r2SCAN+D3(BJ) predicts that ordered Ba₀.₅Sr₀.₅Au₂AgZn₂ (C2/m, monoclinic) has a density of states within about 0.4 eV of the Fermi level of 0.342 states/eV per atom and an energy of mixing from SrAu2AgZn2 and BaAu2AgZn2 in the P-3m1 structure of 4.929 meV/atom.
PBEsol gives TiAg (P-6m2, hexagonal) (3:3 superlattice) a density of states within about 0.4 eV of the Fermi level of 0.862 states/eV per atom, a Drude plasma energy (mean over directions) of 3.081 eV, a Drude plasma energy (in the basal plane) of 3.442 eV, a Drude plasma energy (along c) of 2.185 eV, a resistivity times mean free path, ρλ (mean over directions) of 18.43 10⁻¹⁶ Ω m² and a resistivity times mean free path, ρλ (in the basal plane) of 14.60 10⁻¹⁶ Ω m².
r2SCAN+rVV10 gives Mg₂Ni (C2/m, monoclinic) a density of states within about 0.4 eV of the Fermi level of 0.467 states/eV per atom.
r2SCAN gives TiFe₂Co₂Au (Imm2, orthorhombic) (remark: doubtful) a density of states within about 0.4 eV of the Fermi level of 0.646 states/eV per atom, a spin polarisation near the Fermi level of -42.09 %, a highest zone-centre vibration of the computed cell of 331.9 cm⁻¹, a largest spin moment on one atom of 2.795 μB and an energy of mixing from TiCo4Au and TiFe4Au in the F-43m structure of -49.99 meV/atom.
BLYP gives CuAgIn (Cc) a density of states within about 0.4 eV of the Fermi level of 0.240 states/eV per atom.
r2SCAN-L gives HfV₂Rh₉ (P-3m1, trigonal) ((0001) plane strained biaxially by -0.8%) a density of states within about 0.4 eV of the Fermi level of 0.720 states/eV per atom.
PBEsol predicts that Ti₅TaAl₂C₄ (P-3m1, trigonal) has a density of states within about 0.4 eV of the Fermi level of 0.341 states/eV per atom, a shear modulus (Hill average) of 130.4 GPa, a Young's modulus (Hill average) of 312.9 GPa, an elastic constant C11 of 361.8 GPa, an elastic constant C12 of 86.60 GPa and an elastic constant C13 of 93.10 GPa.
LDA predicts that SbRuO3 (R3c) (on the lattice of SbCrO3) has a density of states within about 0.4 eV of the Fermi level of 0.562 states/eV per atom.
PBEsol gives Al₈N₅P₃ (P3m1, trigonal) (fixed Ga₈N₅P₃ cell) a density of states within about 0.4 eV of the Fermi level of 0.061 states/eV per atom.
WC gives Mg3CdRh4Ge2 (Cm) a density of states within about 0.4 eV of the Fermi level of 0.426 states/eV per atom.
optB88-vdW gives Mo3Pt (P2/m) a density of states within about 0.4 eV of the Fermi level of 0.860 states/eV per atom.
r2SCAN+rVV10 predicts that TaVC₂ (P4/mmm, tetragonal) has a density of states within about 0.4 eV of the Fermi level of 0.490 states/eV per atom.
LDA (VWN) predicts that ordered Cd₀.₇₅Hg₀.₂₅SbAs (R3m, rhombohedral) has a density of states within about 0.4 eV of the Fermi level of 0.390 states/eV per atom.
PBEsol gives GaAl5P5Sb (P3m1) a density of states within about 0.4 eV of the Fermi level of 0.063 states/eV per atom, a shear modulus (Hill average) of 39.50 GPa, a Young's modulus (Hill average) of 101.3 GPa, an elastic constant C11 of 133.6 GPa, an elastic constant C12 of 51.31 GPa and an elastic constant C13 of 43.20 GPa.
OFR2 predicts that In₂BiO₂ (Fmmm, orthorhombic) has a density of states within about 0.4 eV of the Fermi level of 0.309 states/eV per atom.
PBEsol gives Sc₆Co₃RuNi₂ (I4mm, tetragonal) a density of states within about 0.4 eV of the Fermi level of 0.533 states/eV per atom, a spin polarisation near the Fermi level of 5.22 %, a shear modulus (Hill average) of 58.72 GPa, a Young's modulus (Hill average) of 152.9 GPa, a highest zone-centre vibration of the computed cell of 308.4 cm⁻¹ and a largest spin moment on one atom of 0.417 μB.
LDA predicts that TaSeS (P2/m, monoclinic) has a density of states within about 0.4 eV of the Fermi level of 0.473 states/eV per atom.
rev-vdW-DF2 gives MgRuO₄Cl (C2/m, monoclinic) a density of states within about 0.4 eV of the Fermi level of 0.502 states/eV per atom, a spin polarisation near the Fermi level of 41.94 % and a largest spin moment on one atom of 0.497 μB.
PBEsol predicts that ordered Sr₂.₅Ca₀.₅Ag₂Zn (C2/m, monoclinic) (at a pressure of 8 GPa) has a density of states within about 0.4 eV of the Fermi level of 0.659 states/eV per atom.
OFR2 predicts that Zr6Mn2FeRh3 (Cmmm) has a density of states within about 0.4 eV of the Fermi level of 0.603 states/eV per atom.
WC gives CeFeCoP₂ (I-4m2, tetragonal) a density of states within about 0.4 eV of the Fermi level of 1.728 states/eV per atom.
OFR2 gives MnPt₂Ni₂ (C2/m, monoclinic) a density of states within about 0.4 eV of the Fermi level of 1.136 states/eV per atom, a spin polarisation near the Fermi level of -22.39 % and a largest spin moment on one atom of 3.519 μB.
HSE03 predicts that VNi (P4/nmm) has a density of states within about 0.4 eV of the Fermi level of 0.659 states/eV per atom and a highest zone-centre vibration of the computed cell of 331.0 cm⁻¹.
OFR2 predicts that FeO (Cmcm, orthorhombic) has a density of states within about 0.4 eV of the Fermi level of 0.642 states/eV per atom and a largest spin moment on one atom of 3.375 μB. As measured, FeO (Fm-3m) has an ordered moment of 4.03 μB (for Fe, for the composition Fe₀.₉₉O, at 8 K, by neutron diffraction, on a powder).